r2SCAN run on HfZr2O (hafnium zirconium oxide) (No. 15), (010) facet finished: specific surface energy = 1.97 J/m2
r2SCAN run on MnCuAl2 (P4/mmm) finished: formation energy E_f of the most favorable swap defect between two different elements = 0.74 eV
HSE06 run on MnCr2O4 (manganese chromite) (No. 227) finished: calculated bandgap energy = 3.82 eV; vs lab value: band gap 2.5 eV (single crystal, 10 K, optical conductivity onset from reflectivity)
r2SCAN run on pyrite-type SnN2 finished: ρ_calc = 7.39 g/cc, decomposition energy (negative if stable) = 360 meV per atom, E_coh = 3.91 eV/atom
r²SCAN+U run on ZnNiP2O7 (No. 14) finished: maximum local moment m_max = 1.74 Bohr magnetons, saturation magnetization = 0.00 T, energy gain of the FM state over the most stable alternative spin configuration = -1 meV per magnetic atom
r²SCAN+rVV10 run on MgCuIn intermetallic (No. 216) finished: enthalpy of formation = -0.07 eV/atom
r2SCAN run on Nb6GeSb (No. 200), (201) facet finished: specific surface energy = 2.09 J/m2
r2SCAN run on Al2SbP (No. 122) finished: electronic dielectric permittivity εel (r2SCAN meta-GGA) = 9.01
r2SCAN run on Y3GeN2 (P63/mmc), (10-10) surface (remark: on (10−10), with the saddle 0.14 eV below the gas) finished: kinetic barrier to dissociative adsorption of H2 gas with the r2SCAN meta-GGA = 0 eV
r²SCAN+U run on CsNiAsO4 (R-3) finished: calculated direct band gap = 3.77 eV, calculated band gap with SOC = 3.74 eV
r²SCAN+rVV10 run on Ge12Sb6NTe24 (No. 1), without spin polarization finished: mean atomic volume = 29.6 Å3/atom
HSE06 run on ZnMnFe4O8 (zinc manganese iron oxide) (No. 216) finished: calculated direct band gap = 1.98 eV, ρ_calc = 5.15 g/cc, decomposition energy (negative if stable) = -1 meV per atom; vs lab value: Mn0.5Zn0.5Fe2O4 (alloy, spinel, Fd-3m): density 5240.5 kg/m³ (powder, nanostructure, X-ray density, nanocrystalline, nominal composition, secondary Fe2O3 phase present, X-ray diffraction)
r²SCAN+U run on güggenite (Cu2MgO3) finished: shear modulus G = 70 GPa, E-modulus = 174 GPa
r²SCAN+rVV10 run on Ta2NiS4 (tantalum nickel sulfide) (No. 164), (0001) facet finished: specific surface energy = 0.20 J/m2
r²SCAN+rVV10 run on hcp scandium, without spin polarization finished: ρ_calc = 3.03 g/cc, E_coh = 4.18 eV/atom, total DOS at the Fermi energy = 2.025 per eV per atom; vs lab value: Sc (P63/mmc): cohesive energy 377.8 kJ/mol, or 3.916 eV per atom (heat of sublimation); Sc (hexagonal close packed, P63/mmc): density 2.989 g/cm³ (298 K)
r2SCAN run on Sc5BSe4 (No. 87) finished: mean atomic volume = 19.5 Å3/atom
r2SCAN run on Cu3Al2 intermetallic (No. 166), (01-15) facet finished: specific surface energy = 1.23 J/m2
rev-vdW-DF2 run on YIn2Te4 (yttrium indium telluride) (No. 166), (0001) facet finished: work function φ = 4.27 eV
DD-r²SCANH with spin-orbit coupling run on MgCd2Se3 (magnesium cadmium selenide) (No. 36) finished: calculated bandgap energy = 2.63 eV
HSE06 run on thortveitite-type indium disilicate finished: calculated direct band gap = 4.85 eV
HSE06, as a correction to r²SCAN+rVV10 run on Cu3PSe3S (No. 8), (110) facet finished: IP_HSE06 = 5.06 eV, HSE06 electron affinity = 3.93 eV
G0W0 from r²SCAN (with r²SCAN's spin-orbit coupling added) run on TaNbO4 (tantalum niobium oxide) (No. 12) finished: calculated min. direct gap (G0W0, incl. SOC) = 1.11 eV, calculated offset of the smallest direct gap above the band gap in G0W0 with SOC = 0.29 eV
r2SCAN run on Th5NiBi3 intermetallic (No. 193) finished: net magnetization = 0.00 μ_B/atom
r²SCAN+rVV10 run on Rb6OBr4 (No. 167) finished: enthalpy of formation = -1.77 eV/atom